Computed values

HSE gives La4 O4 Se3 (Amm2) ((010) plane strained biaxially by -1.6%) a theoretical smallest direct gap of 1.929 eV. Measurements on unstrained La4 O4 Se3 (Amm2) find an optical gap of 1.9 eV (roughly, at an unstated temperature, by diffuse reflectance). BEEF-vdW predicts that C7 Si4 Ti3 (R3m) has a theoretical smallest direct gap of 1.253 eV. r2SCAN+D3(BJ) gives Pt1 S3 Se3 Sn2 (P3m1) ([0001] axis strained uniaxially by -1.2%) a theoretical smallest direct gap of 1.452 eV. HSE predicts that GeSiC2 (P-4m2) (+3% biaxial strain in the (001) plane) has a theoretical smallest direct gap of 2.531 eV. HSE gives Ga4 Sb2 Se1 Sn1 (I-42m) a theoretical smallest direct gap of 0.558 eV and a hole mass (harmonic mean over directions) of 0.088 m_e. HISS gives K2AlTlI6 (R3) (on the lattice of K2ScTlI6) a theoretical smallest direct gap of 3.270 eV. DSH predicts that Ge1 Hf1 O8 Pb2 (Cmm2) has a theoretical smallest direct gap of 2.581 eV. SG4 gives Fr2 H3 Rb1 (I4/mmm) ((100) plane strained biaxially by -3%) a theoretical smallest direct gap of 1.886 eV. TASK predicts that Ge1 S2 (I-42d) ((001) in-plane biaxial strain of +3%, no out-of-plane cell relaxation) has a theoretical smallest direct gap of 3.637 eV. HSE predicts that Al2 Ga1 In2 P5 (R3m) has a theoretical smallest direct gap of 1.958 eV. r²SCAN gives Al2 N4 Sn1 Zn1 (Pm) a theoretical smallest direct gap of 1.230 eV. MVS predicts that SnPtS2TeSe (C2/m) (+1.2% uniaxial strain along [010]) has a theoretical smallest direct gap of 1.206 eV.